Task: estimate the PBEsol result for Y2ScInN4 (space group P4/mmm).
Answer: c44 123.8 GPa, Poisson's ratio (Hill) 0.221, longitudinal wave velocity of the polycrystalline aggregate 7.391 km s⁻¹, v_t (polycrystal) 4.423 km s⁻¹ and Debye temperature (elastic) 616.5 K

Q: What does HSE06 give for tetragonal Rb2PdF5 (space group P4/mmm, #123) (at 2.5 GPa)?
A: The wavenumber of the lowest-lying optical phonon at the Brillouin zone centre (negative if imaginary) is 64.54 cm^-1.

Task: estimate the r2SCAN+SOC result for Pd7Ga (space group Fm-3m).
Answer: density of electronic states g(E) within roughly 0.2 eV on either side of the Fermi level 1.267 states/eV per atom

Task: estimate the B3LYP result for cubic CsRbHgTe (space group F-43m, #216).
Answer: onset of the high-absorption region (α ≥ 10/μm) 3.000 eV, reflectance R at λ = 589 nm 19.18 %, 589 nm refractive index 2.559, k at 589 nm 0.000, 193 nm refractive index 2.203 and k at 193 nm 0.702

Task: estimate the PBEsol result for cubic ZrIrZnIn (space group F-43m, #216) (+2% uniaxial strain along [110]).
Answer: wavenumber of the lowest-lying optical phonon at the Brillouin zone centre (negative if imaginary) 97.94 cm^-1

Q: What does PBEsol give for Ba2Lu2O5 (space group P4/mmm)?
A: The orientationally averaged effective hole mass (harmonic average) is 1.532 m0, the Hill-averaged shear modulus G_H is 25.75 GPa, the Hill Young's modulus E_H is 71.42 GPa, the c11 is 151.2 GPa and the c12 is 146.9 GPa.

Q: What does PBEsol give for chalcopyrite silver aluminium diselenide?
A: The wavenumber of the lowest-lying optical phonon at the Brillouin zone centre (negative if imaginary) is 24.99 cm^-1.

Task: estimate the PBEsol result for rhombohedral Bi3Sb3WO12 (space group R3, #146).
Answer: incompressibility 55 GPa

Task: estimate the r²SCAN result for HfNb3C4 (space group Pm-3m).
Answer: volume 11.5 Å3/atom

Q: What does PBEsol give for SiGe5O12 (space group P1)?
A: The one-third of the trace of the high-frequency dielectric tensor is 3.067 and the long-wavelength index of refraction (isotropic average) is 1.751.

Q: What does mTASK give for tetragonal BeHgS2 (space group I-42d, #122)?
A: The calculated direct gap E_g,dir is 2.733 eV.

Task: estimate the r2SCAN+rVV10 result for monoclinic ZnC2N2S2 (space group C2/m, #12).
Answer: enthalpy of formation -0.02 eV per atom

Task: estimate the revTPSS result for cubic Co3Al (space group Fm-3m, #225).
Answer: net magnetization 1.05 μB/atom

Task: estimate the rVV10 result for orthorhombic Ag2Au2TeSe (space group Cmm2, #35).
Answer: calculated band gap 0.25 eV

Q: What does TASK give for NaLiTa2S4 (space group P-3m1)?
A: The calculated band gap is 1.17 eV.

Q: What does PET-OMat-S (machine-learned potential) give for cubic TaPtIn (space group F-43m, #216)?
A: The volume is 20.5 Å3/atom.

Q: What does r²SCAN give for tetragonal LaVO4 (space group I41/amd)?
A: The cell parameter a is 7.462 Å, the lattice parameter c is 6.549 Å, the D_calc is 4.623 g/cm3, the mean NN distance is 1.841 Å and the min. NN distance for V is 1.716 Å.
In experiments on it, a = 7.457, c = 6.548 Å (powder).

Task: estimate the DD-r2SCANH result for monoclinic Cu2CdSiS2Te2 (space group C2, #5).
Answer: calculated direct gap E_g,dir 1.729 eV

Task: estimate the r²SCAN result for Li2CdSiSe4 (space group I-4) (-1.6% uniaxial strain along [100]).
Answer: wavenumber of the lowest-lying optical phonon at the Brillouin zone centre (negative if imaginary) 58.64 cm^-1

Task: estimate the PBEsol result for hexagonal NbPdSi (space group P-62m, #189) (remark: doubtful).
Answer: intrinsic resistivity at 300 K 168.7 uOhm cm

Task: estimate the OFR2 result for rhombohedral MgZn4SeTe4 (space group R3m, #160) (at 4 GPa).
Answer: volume 25.8 Å3/atom

Q: What does HSE06 give for ZnMn4S2Te3 (space group R3m)?
A: The maximum spin magnetic moment on a single atom is 4.654 μ_B.

Q: What does rSCAN give for trigonal TaTi4CN4 (space group P3m1, #156) (remark: doubtful: it includes the strain energy of another functional's geometry)?
A: The enthalpy of formation is -1.33 eV per atom.

Q: What does PET-MAD-S 1.6 (machine-learned potential) give for cubic MgTiRuIr (space group F-43m, #216) (-1% biaxial strain in the (111) plane)?
A: The strain energy per atom is 2.762 meV per atom and the mean in-plane stress σ_∥ (positive = tensile) is -3.087 GPa.

Q: What does HSE06+D3(BJ) give for In2Se2S (space group Cm)?
A: The volume is 25.0 Å3/atom.

Q: What does Stillinger-Weber (force field) give for monoclinic Cd3ZnS3Se (space group Pm, #6)?
A: The Hill-averaged shear modulus G_H is 38.11 GPa, the Hill Young's modulus E_H is 95.52 GPa, the Poisson's ratio (Hill) is 0.253, the longitudinal wave velocity of the polycrystalline aggregate is 4.827 km s⁻¹, the v_t (polycrystal) is 2.775 km s⁻¹ and the Debye temperature (elastic) is 317.1 K.

Q: What does PBEsol give for rhombohedral SrPdCu2 (space group R-3m, #166)?
A: The incompressibility is 67 GPa.

Q: What does SCAN+rVV10 give for orthorhombic ordered Fe2Sb0.5As0.5 (space group Imma, #74)?
A: The calculated band gap is 0.00 eV.

Task: estimate the PET-OMat-S (machine-learned potential) result for hexagonal CoCrN2 (space group P63mc, #186).
Answer: volume 8.6 Å3/atom

Task: estimate the PBEsol result for tetragonal Zn2SiO4 (zinc orthosilicate) (space group I-42m, #121).
Answer: wavenumber of the lowest-lying optical phonon at the Brillouin zone centre (negative if imaginary) 138.2 cm^-1, one-third of the trace of the high-frequency dielectric tensor 3.258, long-wavelength index of refraction (isotropic average) 1.805 and extraordinary minus ordinary refractive index -0.007
When Zn2SiO4 (rhombohedral, R-3) is measured, the size of the birefringence is 0.02. When Zn2SiO4 (willemite, R-3) is measured, the refractive index is 1.691 (at 589 nm).

Q: What does r2SCAN+rVV10 give for cubic Ba2IrNiO6 (space group Fm-3m, #225) (+2% biaxial strain in the (001) plane)?
A: The net magnetization is 0.50 μB/atom.

Q: What does LDA give for orthorhombic BaPb2O3 (space group Immm, #71)?
A: The enthalpy of formation is -1.72 eV per atom.